Simulation summary

Li3AlF6 (lithium hexafluoroaluminate) [No. 146] by PBE → incompressibility 57 GPa
Sc2OsPb [P4/mmm] by r²SCAN → net magnetization 0.0 Bohr magnetons per atom
SbSeI [Pnma] by rev-vdW-DF2 → ΔE_f -0.3 eV/atom; vs expt.: formation enthalpy -77.31 kJ/mol, or -0.2671 eV/atom (powder, 298 K, electromotive force)
LiEu2CuN2 [No. 136] by r²SCAN → net magnetization 2.3 Bohr magnetons per atom
PbPtF6 [R-3] by r2SCAN+rVV10 → D_calc 8.39 g/cm^3, signed distance to the hull of all other phases (positive above) -145 meV per atom, cohesive energy per atom 3.85 eV/atom; vs expt.: PbPtF6 (BaGeF6 type, R-3m): density 7.98 g/cm³ (powder)
CaHgSb2 [No. 129] by r²SCAN → ΔE_f -0.5 eV/atom
RuIrZn2 [No. 166] by r²SCAN → calculated VBM–CBM gap 0.0 eV
SrCdSiS4 [No. 40] by PBE → D_calc 3.42 g/cm^3, signed distance to the hull of all other phases (positive above) -12 meV per atom, cohesive energy per atom 3.88 eV/atom; vs expt.: SrCdSiS4 (orthorhombic): density 3.559 g/cm³ (single crystal, calculated from X-ray cell)
Li3Lu [No. 194] by r²SCAN → net magnetization 0.0 Bohr magnetons per atom
CsLuSe2 [No. 194] by r²SCAN → net magnetization 0.0 Bohr magnetons per atom
NaLiP2O6 [No. 5] by HSE06 → average volume per atom 14 Å3/atom
Li4Ni2Pt3Ge [No. 166] by r²SCAN → average volume per atom 12 Å3/atom
Sc2Ir5GeB2 [No. 127] by PBE → ΔE_f -0.8 eV/atom
Li2MnN2 [No. 122] by r²SCAN → D_calc 3.19 g/cm^3, signed distance to the hull of all other phases (positive above) 53 meV per atom, cohesive energy per atom 3.77 eV/atom, DOS at the Fermi level 0.27 per eV per atom
Cu2HgI4 [I-42m], gap: HSE06, wavelength: 1550, thickness: 500 by r2SCAN+rVV10 with independent particles and HSE06's gap, where absorption reaches 1 per μm → optical absorption edge taken at α = 1 μm⁻¹ 1.65 eV
Ba3PtS5 [No. 193] by HSE06 → calculated VBM–CBM gap 0.6 eV
CsCl-type CaTl [Pm-3m] by r²SCAN → average volume per atom 29 Å3/atom; vs expt.: volume 28.47 Å³/atom (diffraction)
BaSrCu4O4 [I-4m2] by r²SCAN → D_calc 5.79 g/cm^3, cohesive energy per atom 4.58 eV/atom
CaFe3O6 [No. 15] by r²SCAN → average volume per atom 12 Å3/atom
Th2Te [No. 129] by the learned potential PET-MAD, at its own relaxed structure and not DFT's → MLIP-optimized volume 30.36 Å3/atom, MLIP formation energy of the MLIP-relaxed structure -0.819 eV/atom, ML-potential energy above competing phases at the potential's own optimised structure 49 meV per atom
Li2V5F12 [No. 3] by PBE → ΔE_f -2.5 eV/atom
Ho3W2B10 [P6/mmm] by PBE → incompressibility 224 GPa
Li2VHO2 [P-3m1] by r²SCAN → maximum local magnetic moment 1.40 Bohr magnetons, magnetization 0.00 T, energy by which FM order is favored over the best competing order -79 meV per magnetic atom
Cu2VO3(PO4) [No. 8] by r²SCAN → D_calc 4.04 g/cm^3, cohesive energy per atom 5.09 eV/atom
Cs3Ag4Te6 [No. 123], spin-unpolarized by r2SCAN+rVV10 → D_calc 6.03 g/cm^3, cohesive energy per atom 2.88 eV/atom, DOS at the Fermi level 0.459 per eV per atom
Mn2VF6 [No. 136] by a study of an altermagnet's splitting in HSE06 (with r2SCAN+U's k-mesh correction) → mean altermagnetic spin-splitting energy calculated with the HSE06 hybrid functional 0.009 eV
NaMnO2 (sodium manganese dioxide) [No. 62] by r2SCAN+U+rVV10 → ΔE_f -2.0 eV/atom
MnNi3Be4 [No. 139] by r2SCAN+rVV10 → ΔE_f -0.4 eV/atom
CuNiCr4S8 [F-43m] by r²SCAN → ΔE_f -0.9 eV/atom
Li4SbF7 [F-43m] by r²SCAN → ΔE_f -2.9 eV/atom
Cs7Mn2F11 [No. 65] by r2SCAN+U → D_calc 4.60 g/cm^3
Lu2O2S [P-3m1] by r²SCAN → net magnetization 0.0 Bohr magnetons per atom